DL-alanine (C3H7NO2): calculated and measured properties

Volume
- calculated, r²SCAN+rVV10: 7.7 Å³/atom
- measured: 8.12 Å³/atom (293 K, diffraction)